{"formula": "ScPd2In2", "sg": "P-3m1", "case": "(01-11) surface", "xc": "DFT (r2SCAN)", "surface energy [J/m²]": 1.2}
{"formula": "InAsSe3", "sg": "Cmc2_1, orthorhombic", "xc": "DD-RSH-CAM with spin-orbit coupling", "calculated excess of the least direct gap over the band gap by DD-RSH-CAM [eV]": 0.50}
{"formula": "V4GaSnC2", "sg": "P-6m2, hexagonal", "xc": "DFT (r2SCAN)", "formation energy [eV per atom]": -0.5}
{"formula": "Sr3Ge2N2", "sg": "P2_1/m, monoclinic", "xc": "DFT (r2SCAN)", "elongation of the equilibrium shape": 1.29, "flatness of the equilibrium shape": 1.04, "share of the equilibrium shape on its main form of face [%]": 22, "mean surface energy of the equilibrium shape [J/m²]": 0.81, "formation energy of a 5 nm particle [eV per atom]": -0.665, "sphericity of the equilibrium shape": 0.93}
{"formula": "SmMnSbO", "sg": "P4/nmm, tetragonal", "xc": "DFT (r2SCAN)", "energy of the cheapest swap of two unlike atoms [eV]": 4.58}
{"formula": "LaNi2Al3", "sg": "Cmcm", "xc": "DFT (r2SCAN)", "net magnetic moment [μB per atom]": 0.0}
{"formula": "SrCu2GeS4", "sg": "P3_221, trigonal", "experimental value": "SrCu2GeS4 (trigonal): band gap 2.8 eV", "xc": "hybrid DFT (HSE06)", "calculated least direct gap [eV]": 2.51, "calculated band gap with spin-orbit coupling [eV]": 2.39}
{"formula": "Co2AlB2", "sg": "Cmmm, orthorhombic", "xc": "DFT (r2SCAN)", "shear modulus [GPa]": 118, "Young's modulus [GPa]": 302}
{"formula": "HoMgNi", "sg": "Cmcm, orthorhombic", "xc": "DFT (r2SCAN)", "remark": "4f moments left out", "net magnetic moment [μB per atom]": 0.0}
{"formula": "ZnBeGe2N4", "sg": "I-4, tetragonal", "xc": "r2SCAN+rVV10", "formation energy [eV per atom]": -0.6}
{"formula": "CaGa2S4", "sg": "Cccm", "experimental value": "CaGa2S4 (P21/c): volume 22.55 Å³/atom (270 K, diffraction)", "xc": "DFT (r2SCAN)", "volume [Å³ per atom]": 22}
{"formula": "Y4RuIn", "sg": "F-43m, cubic", "xc": "DFT (r2SCAN)", "net magnetic moment [μB per atom]": 0.0}
{"formula": "La3NiIr2", "sg": "Pnma, orthorhombic", "xc": "DFT (PBEsol)", "shear modulus [GPa]": 19, "Young's modulus [GPa]": 53}
{"formula": "Ni16Sn15PO48", "sg": "R3, rhombohedral", "xc": "r2SCAN+U", "formation energy [eV per atom]": -1.6}
{"formula": "LiNd2RuO6(11-3) slab", "sg": "P2_1/c, monoclinic", "xc": "DFT (r2SCAN)", "surface energy [J/m²]": 1.2}
{"formula": "beta-thallium(I) orthovanadate(010) slab", "sg": "Imm2, orthorhombic", "xc": "DFT (r2SCAN)", "surface energy [J/m²]": 0.3}